Computed values

Task: estimate the r2SCAN result for Ca$_3$Ge$_2$In$_3$Pd (P31m, No. 157).
Answer: density of states within about 0.4 eV of the Fermi level 0.309 states/eV per atom

Task: estimate the PBEsol result for $\mathrm{Ir_{Ta}}$[0] in IrMnRhTa (I-4m2, No. 119) (32-atom cell).
Answer: mean outward shift of the defect site's first shell of neighbours -0.047 Å and largest shift of a host atom 0.114 Å

Q: What does r2SCAN give for Al$_3$CoCuRu (I4/mmm, No. 139)?
A: The density is 6.739 g/cm³, the mean distance to the nearest neighbour is 2.509 Å, the lattice constant a is 4.145 Å, the lattice constant c is 17.46 Å, the mean distance from Ru to its 14 nearest neighbours is 2.690 Å and the mean distance from Co to its 14 nearest neighbours is 2.692 Å.

Task: estimate the WC result for Ba$_3$Cu$_2$Pt$_7$ (R-3m, No. 166).
Answer: density of states within about 0.4 eV of the Fermi level 0.448 states/eV per atom

Task: estimate the PBEsol+D3 result for a sheet of BiSbSe2Te (R3m) (1 layer).
Answer: hole mass (harmonic mean over directions) 0.488 m_e

Task: estimate the MACE-MPA-0 (machine-learned potential) result for $\mathrm{Pt_{Ni}}$ in Ga$_7$Ni$_3$ (Im-3m, No. 229) (1 in 12).
Answer: substitution energy -0.63 eV

Q: What does r2SCAN give for Si substituting for Al in NbNiAl2 (P4/mmm) (1 in 16)?
A: The substitution energy is 0.30 eV.

Task: estimate the HISS result for NiAs-type CuSn (P6$_3$/mmc, No. 194).
Answer: density of states within about 0.4 eV of the Fermi level 0.255 states/eV per atom

Q: What does r2SCAN give for the (11-20) face of Ag$_2$Al$_2$Co (R3m, No. 160) (8.4 Å film)?
A: The surface energy is 1.09 J/m2.

Q: What does MACE-MPA-0 (machine-learned potential) give for $\mathrm{P_{As}}$ (site 1 of 2) in As$_3$Sc$_4$Te (P6$_3$/mmc, No. 194) (1 in 18)?
A: The substitution energy is -0.24 eV.

Task: estimate the MS-B86bl result for the (010) face of GaInPSb (Cm, No. 8) (8.5 Å film) (remark: doubtful: it includes the strain energy of another functional's geometry).
Answer: surface energy 0.39 J/m2

Q: What does r2SCAN give for the (001) surface of NbPt2Pd6 (C2/m) (17.7 Å film)?
A: The density of states within about 0.2 eV of the Fermi level is 0.830 states/eV per atom.

Q: What does PBEsol give for $\mathrm{V_{In}}$[0] (4-fold site) in In$_2$S$_4$Sc (Imma, No. 74) (28-atom cell, from the pure elements)?
A: The formation energy is -0.32 eV.

Q: What does HSE06 give for a neutral Ga interstitial in Ga4NP2As (P3m1) (32-atom cell)?
A: The density of states within about 0.4 eV of the Fermi level is 0.081 states/eV per atom.

Q: What does HSE06 give for the (100) face of Cl$_5$Cs$_2$Ni (I4mm, No. 107) (18.0 Å film)?
A: The electron affinity is 5.65 eV.

Q: What does HSEsol give for the (110) face of TiV$_2$ (I4/mmm, No. 139) (8.6 Å film)?
A: The density of states within about 0.2 eV of the Fermi level is 0.983 states/eV per atom.

Q: What does r2SCAN+D3(BJ)-ATM give for Ir substituting for Si in 2H-SiC (P63mc) (2.78% Ir) (remark: doubtful)?
A: The net spin moment of the cell is 1 μB and the largest spin moment on one atom is 0.283 μB.

Q: What does optB88-vdW give for the (100) surface of ScRuPtSn (I-4m2) (8.6 Å film)?
A: The work function is 4.22 eV.

Q: What does HSE06 give for the (100) face of Hf$_8$Sn (I4/mmm, No. 139) (9.5 Å film)?
A: The work function is 3.54 eV.

Q: What does SevenNet-l3i5 (machine-learned potential) give for O$_3$PrV (Pm-3m, No. 221)?
A: The volume is 12.2 Å³/atom.
As measured, it has a volume of 11.77 Å³/atom (diffraction).

Q: What does PBEsol give for the (100) face of CdS$_2$Zn (Pna2$_1$, No. 33) (10.2 Å film)?
A: The computed band gap is 1.76 eV.

Q: What does PBEsol give for $\mathrm{Li_{Ag}}$ in hcp silver (P6$_3$/mmc, No. 194) (1 in 36)?
A: The density of states within about 0.4 eV of the Fermi level is 0.290 states/eV per atom.

Task: estimate the PBEsol+SOC result for the (100) face of O$_6$Ta$_2$V (P4$_2$/mnm, No. 136) (7.1 Å film) (remark: not the ground state).
Answer: magnetic moment 0.26 μB/atom

Q: What does vdW-DF-cx give for the (010) face of AuNaSe$_2$ (P2$_1$/c, No. 14) (16.7 Å film) (remark: doubtful: it includes the strain energy of another functional's geometry)?
A: The surface energy is 0.85 J/m2.